Crystal; Symmetry; Case; experimental value; Theory; Remark; Result
rhombohedral BiAlO3; R3c; Ir substituting for Bi, 12.5% Ir; -; rev-vdW-DF2; -; "calculated largest spacing between adjacent energy levels near the Fermi level 1.643 eV; calculated electronic gap between occupied and empty levels 1.643 eV"
CaBi2TiO6; R3; -; -; DFT-HSE06; -; "calculated largest spacing between adjacent energy levels near the Fermi level 4.192 eV; calculated electronic gap between occupied and empty levels 4.192 eV"
Fr4AuBr3; Cmmm; -; -; r2SCAN+D3(BJ)-ATM; -; "calculated largest spacing between adjacent energy levels near the Fermi level 3.437 eV; calculated electronic gap between occupied and empty levels 3.437 eV"
Ca4LaB3O10; Cm; S-on-O substitution (S_O) (site 2 of 6), x_S = 10%; -; PBE0+SOC; -; "calculated largest spacing between adjacent energy levels near the Fermi level 5.511 eV; calculated electronic gap between occupied and empty levels 5.511 eV"
Cd6HgS3Te4; R3m; neutral Te vacancy (site 2 of 4), 42-atom cell; -; r2SCAN0; -; "calculated largest spacing between adjacent energy levels near the Fermi level 1.477 eV; calculated electronic gap between occupied and empty levels 1.477 eV"
thortveitite-type In2Ge2O7; C2/m; C substituting for O (site 2 of 3), 14.3% C; undoped In2Ge2O7 (C2/m): band gap = 4.43 eV; DFT-HSE06; -; "calculated largest spacing between adjacent energy levels near the Fermi level 2.223 eV; calculated electronic gap between occupied and empty levels 2.223 eV"
PdAg2F6; P-31m; -; -; HISS; -; "calculated largest spacing between adjacent energy levels near the Fermi level 2.760 eV; calculated electronic gap between occupied and empty levels 2.760 eV"
Tl3FeCl5; Fmmm; -; -; DFT-HSE06; doubtful; calculated largest spacing between adjacent energy levels near the Fermi level 2.994 eV
tetragonal zinc phosphide; -; -; band gap = 1.5 eV (tetragonal, direct); vdW-DF2; -; "calculated largest spacing between adjacent energy levels near the Fermi level 0.351 eV; calculated electronic gap between occupied and empty levels 0.351 eV"
Ag2ZnSnS4; I-42m; Pd substituting for Ag, 1 in 8; -; DFT-HSE06; -; "calculated largest spacing between adjacent energy levels near the Fermi level 0.374 eV; calculated electronic gap between occupied and empty levels 0.000 eV; total spin moment ms of the cell 1 μ_B; highest spin moment of any atom 0.496 μ_B"
β-CuCNS; P63mc; Pd-on-Cu substitution (Pd_Cu), 1-in-8 replacement; undoped CuCNS (P63mc): band gap = 3.6 eV; DFT-HSE06; -; "calculated largest spacing between adjacent energy levels near the Fermi level 2.741 eV; calculated electronic gap between occupied and empty levels 0.000 eV"
Cd3Hg3Zn2Se8; Cmm2; -; -; DFT-HSE06; -; "calculated largest spacing between adjacent energy levels near the Fermi level 0.993 eV; calculated electronic gap between occupied and empty levels 0.993 eV"
InS (indium monosulfide); Pnnm; Bi-on-In substitution (Bi_In), 1-in-16 replacement; undoped InS (Pnnm): band gap = 1.9 eV (single crystal, 300 K, optical measurements); MS2; -; "calculated largest spacing between adjacent energy levels near the Fermi level 0.591 eV; calculated electronic gap between occupied and empty levels 0.591 eV"
Bi2O2Se; I4/mmm; Ga substituting for Bi, 10% Ga; -; r2SCANh; -; "calculated largest spacing between adjacent energy levels near the Fermi level 1.467 eV; calculated electronic gap between occupied and empty levels 1.467 eV"
Cs2SnCl4Br2; I4/mmm; -; -; optB88-vdW; doubtful; calculated largest spacing between adjacent energy levels near the Fermi level 2.264 eV
BaCuAs; P213; neutral Cu-site vacancy (V_Cu), 24-atom supercell; -; DFT-HSE06; -; "calculated largest spacing between adjacent energy levels near the Fermi level 1.356 eV; calculated electronic gap between occupied and empty levels 0.000 eV"
Cd4Se3Te; Amm2; neutral Se self-interstitial (Se_i), 32-atom supercell; -; DFT-HSE06; -; "calculated largest spacing between adjacent energy levels near the Fermi level 1.394 eV; calculated electronic gap between occupied and empty levels 1.394 eV"
CaCrF5; C2/m; -; -; DFT-PBEsol; -; "calculated largest spacing between adjacent energy levels near the Fermi level 1.615 eV; calculated electronic gap between occupied and empty levels 1.615 eV"
MgFeAlO4; Imma; -; -; DFT-HSE06; -; "calculated largest spacing between adjacent energy levels near the Fermi level 4.133 eV; calculated electronic gap between occupied and empty levels 4.133 eV; highest spin moment of any atom 4.162 μ_B"
SrI2 (strontium iodide); R-3m; -; -; DD-PBE0; -; "calculated largest spacing between adjacent energy levels near the Fermi level 5.922 eV; calculated electronic gap between occupied and empty levels 5.922 eV"
MgHg3Zn2Te6; P3m1; Al substituting for Hg (site 1 of 3), 1 in 9; -; DFT-HSE06; -; "calculated largest spacing between adjacent energy levels near the Fermi level 0.667 eV; calculated electronic gap between occupied and empty levels 0.000 eV"
CsLaPbF6; P3; -; -; HSEsol; -; "calculated largest spacing between adjacent energy levels near the Fermi level 6.534 eV; calculated electronic gap between occupied and empty levels 6.534 eV"
AuSiAs; P1; -; -; DFT-HSE06; -; "calculated largest spacing between adjacent energy levels near the Fermi level 0.825 eV; calculated electronic gap between occupied and empty levels 0.825 eV"
SrZrP2O8; P-1; Y-on-Zr substitution (Y_Zr), 1-in-4 replacement; -; DFT (LDA); -; "calculated largest spacing between adjacent energy levels near the Fermi level 3.960 eV; calculated electronic gap between occupied and empty levels 0.000 eV"
HgInPSe; R3m; Ga-on-In substitution (Ga_In), x_Ga = 25%; -; PBE0; doubtful: differences from other cells or methods may come from unequal k-meshes, smearings or other settings; "calculated largest spacing between adjacent energy levels near the Fermi level 1.307 eV; calculated electronic gap between occupied and empty levels 1.307 eV"
Sr4GeSeI2; P2/m; neutral Ge-site vacancy (V_Ge), 32-atom supercell; -; DFT-HSE06; doubtful: the k-mesh, or the interpolation on it, may be too coarse; calculated largest spacing between adjacent energy levels near the Fermi level 0.565 eV
orthorhombic perovskite zinc metagermanate; -; -; -; DFT-HSE06; -; "calculated largest spacing between adjacent energy levels near the Fermi level 4.002 eV; calculated electronic gap between occupied and empty levels 4.002 eV"
In7Te10; R32; Al-on-Te substitution (Al_Te) (site 3 of 5), 1-in-20 replacement; -; DFT-HSE06; -; "calculated largest spacing between adjacent energy levels near the Fermi level 0.928 eV; calculated electronic gap between occupied and empty levels 0.928 eV; total spin moment ms of the cell 1 μ_B; highest spin moment of any atom 0.295 μ_B"
Rb2LiFeF6; Fm-3m; -; -; DD-PBE0; -; "calculated largest spacing between adjacent energy levels near the Fermi level 8.166 eV; calculated electronic gap between occupied and empty levels 8.166 eV; highest spin moment of any atom 4.424 μ_B"
Ba2AuInO4; P4/mmm; -; -; r2SCAN+rVV10; -; "calculated largest spacing between adjacent energy levels near the Fermi level 1.960 eV; calculated electronic gap between occupied and empty levels 1.960 eV"
HfGe4SiN8; R3m; neutral N-site vacancy (V_N) (next to 4 Ge), 28-atom supercell; -; DFT-HSE06; -; "calculated largest spacing between adjacent energy levels near the Fermi level 0.366 eV; calculated electronic gap between occupied and empty levels 0.000 eV"
1T-tin diselenide; -; Bi-on-Se substitution (Bi_Se), 1-in-18 replacement; undoped SnSe2 (trigonal, P-3m1): band gap = 0.97 eV (indirect); HSE06+D3(BJ); -; "calculated largest spacing between adjacent energy levels near the Fermi level 0.314 eV; calculated electronic gap between occupied and empty levels 0.000 eV"